Calculated properties

With r2SCAN+D4, we obtain for ThOSe (P4/nmm) a calculated band gap of 1.20 eV. In experiments on ThOSe (P4/nmm), the band gap is 1.65 eV (single crystal, single-crystal optical absorption).
With r2SCAN+rVV10, we obtain for Ca3MgSn3 (C2/m) a formation energy of -0.69 eV per atom.
With r2SCAN, we obtain for CsCl-type RhAl a bulk modulus of 216 GPa.
Calculations on CaLu<sub>7</sub>Bi<sub>8</sub>O<sub>32</sub> (P1) with B3LYP (remark: with spin-orbit coupling) yield an energy above competing phases of 94 meV/atom.
With r2SCAN, we obtain for AgPd<sub>2</sub>Se<sub>3</sub> (P-3m1) a shear modulus of 19 GPa and a Young's modulus of 52 GPa.
Calculations on a (001) slab of scheelite SrWO<sub>4</sub> (I4<sub>1</sub>/a) with DD-RSH-CAM, as a correction to r2SCAN+rVV10 yield an ionisation energy by DD-RSH-CAM of 9.55 eV and an electron affinity by DD-RSH-CAM of 1.67 eV.
Calculations on neutral V<sub>O</sub> in TaO (Pm-3m) with r2SCAN yield a change of the net moment by a vacancy of 0.00 μB.
Calculations on Sr<sub>3</sub>Ga<sub>3</sub>Ge<sub>2</sub>NbO<sub>14</sub> (P321) with DD-RSH-CAM with spin-orbit coupling yield a calculated band gap of 6.95 eV.
With HSE06, we obtain for normal spinel MgGa<sub>2</sub>O<sub>4</sub> a complexity factor of the electrons in HSE06 of 1, an electron mass in HSE06, in the lightest direction of 0.31 mₑ, an electron mass in HSE06, in the heaviest direction of 0.31 mₑ, a least vertical distance from the electrons' band to the next, near its edge, in HSE06 of 2.89 eV, an assured complexity factor of the electrons in HSE06 of 1 and an assured density-of-states mass of the electrons in HSE06 of 0.31 mₑ.
With r2SCAN, we obtain for PbZnB<sub>2</sub>O<sub>5</sub> (C2) an electronic permittivity by r2SCAN of 3.66.
With r2SCAN, we obtain for TaPd<sub>6</sub>Ag (P4/mmm) a bulk modulus of 182 GPa.
Calculations on a (102) slab of MgBeTe<sub>2</sub> (I-42d) with r2SCAN+rVV10 yield a surface energy of 0.48 J/m².
With r2SCAN, we obtain for a (170) slab of DyNiGa<sub>2</sub> (Cmcm) (non-spin-polarized) a work function of 3.33 eV.
Calculations on MnSi<sub>2</sub>Te<sub>4</sub> (R-3m) with r2SCAN+rVV10 yield a volume of 25.6 Å³ per atom.
With r2SCAN+rVV10, we obtain for a (211) slab of Tl<sub>2</sub>PdBr<sub>4</sub> (P4/mmm) a surface energy of 0.25 J/m².
With HSE06, as a correction to r2SCAN+rVV10, we obtain for a (010) slab of Te<sub>2</sub>SO<sub>7</sub> (Pmn2<sub>1</sub>) an ionisation energy by HSE06 of 9.18 eV and an electron affinity by HSE06 at the most stable face of 4.16 eV.
Calculations on LiBiBr4 (P2/c) with HSE06 yield a calculated band gap of 3.55 eV.
Calculations on a (10-14) slab of ScNi<sub>3</sub>Ga<sub>2</sub> (P6<sub>3</sub>/mmc) with r2SCAN (remark: on (10−14), N next to Sc, H to Ni and Sc) yield a barrier to splitting adsorbed NH3 in r2SCAN of 0.85 eV and a transition-state energy for splitting NH3 in r2SCAN of -0.358 eV.
Calculations on Na<sub>2</sub>Mn<sub>3</sub>O<sub>7</sub> (P-1) with r2SCAN+U yield a bulk modulus of 92 GPa.
Calculations on Cu<sub>2</sub>ZnSiSe<sub>2</sub>S<sub>2</sub> (C2) with HSE06 yield a calculated least direct gap of 2.06 eV.
With r2SCAN+rVV10, we obtain for Tl<sub>3</sub>InS<sub>2</sub> (P31m) a shear modulus of 11 GPa and a Young's modulus of 29 GPa.
Calculations on Ti<sub>6</sub>NbRh<sub>5</sub> (Immm) (compare: mixture) with RPBE against the same mixture relaxed again yield an energy in RPBE above the mixture of its competing phases of -20 meV per atom.
With r2SCAN+rVV10, we obtain for defect chalcopyrite CdIn<sub>2</sub>Te<sub>4</sub> a net magnetic moment of 0.00 μB per atom.
With r2SCAN, we obtain for Hf2Co2Zn (Immm) (remark: the magnetic order is undecided) a largest atomic moment of 0.84 μB, a magnetisation of 0.00 T, a size of the spin polarisation at Fermi level of 0.00 % and a lead of parallel spins over the best other order of -4 meV per magnetic atom.
With r2SCAN, we obtain for neutral V<sub>Cu</sub> in BaCuScS<sub>3</sub> (Cmcm) a change of the net moment by a vacancy of 0.00 μB.
Calculations on 6H-TlZnF<sub>3</sub> with a hybrid's calculation of manganese's light (HSE06 ΔSCF on r2SCAN+U's structure, scaled to measurement) yield an energy of Mn²⁺'s emission of 2.234 eV.
Calculations on Ba<sub>7</sub>YbO<sub>2</sub>(O<sub>2</sub>)<sub>7</sub> (Cm) with PBE0 yield a formation energy of -1.95 eV per atom.
Calculations on Ca<sub>2</sub>YBiO<sub>6</sub> (P2<sub>1</sub>/c) with r2SCAN yield a formation energy of -2.67 eV per atom.
With the study of adsorption in HSE06 (starting from r2SCAN's structures), we obtain for a (210) slab of CaZn<sub>11</sub> (I4<sub>1</sub>/amd) an adsorption energy of OH by HSE06 of -0.95 eV, an adsorption energy of Cl by HSE06 of -1.72 eV and an adsorption energy of Cl less that of OH by HSE06 of -0.765 eV.
With derived from a search for surface states (r2SCAN+rVV10), we obtain for SrAl2Te4 (I422) a share of the crystal's semilocal gap that the face keeps of 100 %.
With r2SCAN+rVV10, we obtain for H<sub>i</sub> in Ga<sub>4</sub>SnSb<sub>2</sub>Te (I-42m) a volume that one added H atom takes up of 19.2 Å³ and a change of the cell's net moment with one H atom added of 0.00 μB.
With PBEsol, we obtain for TiMoC<sub>2</sub> (R-3m) a shear modulus of 221 GPa and a Young's modulus of 538 GPa.